FeUO4 (Pbcn): theory against experiment

Volume. Calculations give 12.48 Å³/atom with DFT (r2SCAN). Measurements give 12.42 Å³/atom (diffraction).

Formation energy. Calculations give -2.742 eV/atom with DFT (r2SCAN). Measurements give -1600 kJ/mol, or -2.763 eV/atom (formation enthalpy, powder, oxide melt solution calorimetry).